compound; symmetry; system; expt.; theory; theoretical band-gap energy [eV]
GaInMg₅Ca; C2/c; -; -; HSE06 hybrid DFT; 0.00
tetragonal barium peroxide; I4/mmm; (100)-oriented surface, slab thickness = 9.4 Å; -; GGA-PBEsol; 1.40
Cd₂MgCl₆; C2/m; -; -; HSEsol; 5.06
BaRuIrGe2; I-4m2; (100) surface, 17.1 Å film; -; TASK; 0.00
Ga₂RaBr₆; R3; atomically thin sheet, number of layers: 4; -; HSE06+D3(BJ); 4.10
Mo₂Ti; -; (110) surface slab, roughly 11 Å in thickness, outermost Ti sites occupied by Ta; -; r2SCAN meta-GGA; 0.00
TaPt2; Pnma; (001) surface, 17.0 Å film; -; r2SCAN meta-GGA; 0.00
BaNiRuGe2; I-4m2; (100) surface, 8.1 Å film; -; GGA-PBEsol; 0.00
InAu₄Si; P1̄; (100)-oriented surface, slab thickness = 4.5 Å; -; r2SCAN meta-GGA; 0.00
SiBiTe3; P-31m; -; SiBiTe3 (R-3): band gap = 0.25 eV (infrared absorption edge); HSEsol; 1.24
SrMg6La5; -; (001) film, about 8 Å thick ({110} on the underlying cubic axes); -; PBEsol+SOC; 0.00
NiNb₄; Fmmm; -; -; r2SCAN meta-GGA; 0.00